formula & space group & case & method & result & experiment \\
\hline
α-FeF$_3$ & - & start: HSE06 & DFT (HSE06) & energy gap E$_g$ of the HSE06 starting point for one-shot GW 5.44 eV & - \\
LiMn$_2$O$_4$ & #212 & - & r2SCAN+U & E$_{form}$ -2.06 eV per atom & LiMn2O4 (Fd-3m): formation enthalpy = -1381 kJ/mol (298 K) \\
Mg5SiP2 & Cc & - & r2SCAN+rVV10 & total magnetic moment per atom 0.00 μB/atom & - \\
ordered Rb$_{0.5}$Li$_{0.5}$Cl & #63 & - & PBE0 & total magnetic moment per atom 0.00 μB/atom & - \\
Pd$_2$S & #51 & - & r2SCAN+rVV10 & calculated density 8.32 g/cm^3; decomposition energy (negative if stable) 53 meV/atom; cohesive energy 4.28 eV per atom; density of states at the Fermi level 0.19 per eV per atom & - \\
CuBeO$_2$ & #131 & double counting: following, bands: pbesol, kelvin: 600 & PBEsol+DMFT at 600 K, paramagnetic & max. long-lived local moment m$_z$ (DMFT, PM phase) 0.80 μ_B; largest unscreened (instantaneous) local moment along one axis within DMFT 0.94 μ_B & - \\
Hg$_2$ZnO$_3$ & #7 & - & r2SCAN+rVV10 & theoretical energy gap 1.24 eV & - \\
Zr$_4$MnRh$_3$ & #229 & - & r2SCAN & theoretical energy gap 0.00 eV & - \\
skutterudite BaFe$_4$Sb$_{12}$ & - & double counting: fixed, bands: r2scan, kelvin: 600 & r2SCAN+DMFT at 600 K with a fixed double counting, paramagnetic & paramagnetic DMFT band gap 0.0 eV & BaFe4Sb12 (filled skutterudite, Im-3): band gap = 0 eV (a metal, no gap) \\
Fe3TiO6 & Pna21 & - & r2SCAN+U & max. atomic moment 3.92 μ_B; saturation magnetization 0.00 T; magnetic energy difference ΔE = E$_{other}$ − E$_{FM}$ (lowest-energy other order) -133 meV per magnetic atom & - \\
TiSnSe$_3$ & #62 & - & rev-vdW-DF2 & E$_{form}$ -0.85 eV per atom & - \\
Ni-lizardite (Ni$_3$Si$_2$O$_5$(OH)$_4$) & - & - & r2SCAN+U & E$_{form}$ -1.86 eV per atom & - \\
Al$_2$Se$_3$ & #36 & without spin polarization & r2SCAN+rVV10 & E$_{form}$ -0.95 eV per atom & Al2Se3 (phase not stated): formation enthalpy = -135 kcal/mol (298 K) \\
Rh$_4$Zn$_3$Sn & #166 & - & r2SCAN & reaction energy for release of solid zinc 0.93 eV per Zn atom; relative mass loss Δm/m$_0$ for the first Zn removal step 9.0 % & - \\
ZnGa$_2$GeN$_4$ & #7 & - & r2SCAN & total magnetic moment per atom 0.00 μB/atom & - \\
AgInS$_2$ & #186 & - & r2SCAN & E$_{form}$ -0.55 eV per atom & - \\
ZrNbC$_2$ & #166 & - & PBEsol+DMFT at 600 K with a fixed double counting & smaller of the magnetic-ion shares of the valence and conduction band edge states in DMFT, taken as 0 when no gap exists or a wide band sets it 0.00 % & - \\
CuAl2SbO6 & P-1 & - & r2SCAN+rVV10 & theoretical energy gap 0.68 eV & - \\
ordered Na$_{0.5}$Li$_{1.5}$SrS$_2$ & #156 & - & r2SCAN+rVV10 & bulk modulus 45 GPa & - \\
Cr$_2$Ru$_2$O$_{11}$ & #166 & - & r2SCAN+U+rVV10 & total magnetic moment per atom 0.00 μB/atom & - \\
TiVO4 & Cmmm & - & r2SCAN+U & calculated density 4.45 g/cm^3; decomposition energy (negative if stable) 25 meV/atom & - \\
PtF3 & P-1 & - & r2SCAN+rVV10 & E$_{form}$ -1.32 eV per atom & - \\
CsBi$_5$Fe$_6$O$_{17}$ & #5 & - & r2SCAN+rVV10 & volume per atom 16.1 Å^3/atom & - \\
BaV$_2$Sb$_2$ & #12 & - & r2SCAN & E$_{form}$ -0.48 eV per atom & - \\